Formula	Space group	Case	Theory	Remark	Result	measured
PbCdS2	P-6m2	-	rVV10	-	volume 32 Å³/atom	-
CsMnI3	P63/mmc	+3% biaxial strain in the (0001) plane	DFT-r2SCAN	-	volume 43 Å³/atom	unstrained CsMnI3 (P63/mmc): volume 40.42 Å³/atom (diffraction)
Zn6S5Se	No. 115	-	DFT-PBEsol	-	ρ 4.433 g cm⁻³; avg. NN distance rNN 2.332 angstrom; cell parameter a 3.822 angstrom; lattice constant c 16.19 angstrom; mean distance between the zinc site and the 4 closest atoms 2.340 angstrom	-
InGa3N3As	P3m1	+1.2% uniaxial strain along [0001]	DFT-PBEsol	-	density of electronic states g(E) within roughly 0.2 eV on either side of the Fermi level 0.117 states/eV per atom; E_strain 1.010 meV atom⁻¹; uniaxial stress (+ tensile, − compressive) 2.135 GPa	-
YAuAs2	No. 129	-	DFT (LDA)	-	calculated Eg 0.0 eV	-
BaSrHf2O6	P4/mmm	-	DFT-PBEsol	-	cell parameter a 5.828 angstrom; lattice constant c 4.119 angstrom; ρ 8.047 g cm⁻³; avg. NN distance rNN 2.229 angstrom	-
Pb2SSe	-	2D form	DFT-PBE	-	calculated Eg 1.4 eV	-
MgAu	R-3m	-	DFT-PBE	doubtful: it relaxed to a cell whose proportions differ from the given one's by over 8%	E_f -0.4 eV/atom	-
VCo2Ge	No. 225	-	DFT-PBEsol	-	magnetization M 0.7 μ_B/atom	-
SiGe	No. 186	-4.5% biaxial strain in the (11-20) plane	DFT-PBEsol	-	min. optical phonon freq. at Γ (imag. as negative) 42.92 cm^-1	-
VW4Si10	No. 139	+1% biaxial strain in the (100) plane	DFT-PBE	-	volume 14 Å³/atom	-
Zn3SSeTe	P3m1	-	PBE+D3(BJ)	-	harmonic mean of the directional hole effective masses 0.234 m_0	-
MgCd2Zn2S5	No. 160	at 2 GPa	rVV10+U	-	harmonic mean of the directional hole effective masses 0.467 m_0	-
AgNbS3	No. 161	+3.6% uniaxial strain along [1-100], other dimensions held	HSE06@PBE	-	calculated Eg 1.2 eV	-
W4S7Se	No. 156	at 2 GPa	GFN1-xTB (tight binding)	-	harmonic mean of the directional hole effective masses 0.669 m_0	-
KClF2	No. 166	-	PET-MAD-S 1.6 (machine-learned potential)	-	B0 28 GPa	-
AuInSe2	P-4m2	-	DFT-r2SCAN	-	volume 28 Å³/atom	-
tetragonal tungsten disilicide	No. 139	-1% biaxial strain in the (100) plane	revPBE	-	density of electronic states g(E) within roughly 0.2 eV on either side of the Fermi level 0.087 states/eV per atom; E_strain 4.464 meV atom⁻¹; half-trace of the in-plane stress tensor (compression negative) -5.300 GPa	-
Ga3Al2Sb5	R3m	-	DFT-PBEsol	-	cell parameter a 4.335 angstrom; lattice constant c 53.07 angstrom; ρ 5.029 g cm⁻³; avg. NN distance rNN 2.651 angstrom	-
WCr3O12	No. 6	+3% biaxial strain in the (001) plane, other dimensions held	rVV10	-	calculated smallest valence-to-conduction band gap at the same k-point 1.241 eV	-
LiLu4AlS8	No. 216	-	optB88-vdW	-	CBM effective mass 0.38 m_0	-
NaLiBa2P2	No. 189	-	HSE06@PBE	-	calculated smallest valence-to-conduction band gap at the same k-point 1.587 eV	-
Al2B2N3P	No. 187	-	HSEsol	-	calculated Eg 0.7 eV	-
Ta2Mo2Se7Te	P3m1	-	DFT (LDA)	-	density of electronic states g(E) within roughly 0.4 eV on either side of the Fermi level 0.365 states/eV per atom	-
CaBiI	No. 69	at 2 GPa	DFT-PBE	-	volume 32 Å³/atom	-
YIn2AlN4	No. 139	-	PET-OMAD-S (machine-learned potential)	-	min. optical phonon freq. at Γ (imag. as negative) -289.3 cm^-1	-
SnGe9Si6	No. 156	-	DFT-r2SCAN	doubtful: it includes the strain energy of another functional's geometry	E_f 0.1 eV/atom	-
BN	-	sheet	DFT (LDA)	-	IP 6.1 eV	-
ZrSiO4 (zirconium silicate)	No. 113	at 2.5 GPa	DFT (LDA)	-	harmonic mean of the directional hole effective masses 2.171 m_0	-
LuYAl2O6	No. 123	-	DFT-r2SCAN	-	harmonic mean of the directional hole effective masses 0.761 m_0	-
Fe4GeSi3	R3	+1% biaxial strain in the (0001) plane	DFT-PBE	-	E_strain 2.976 meV atom⁻¹; half-trace of the in-plane stress tensor (compression negative) 4.070 GPa	-
HfZrTi2O8	No. 21	-	DFT-r2SCAN	-	volume 13 Å³/atom	-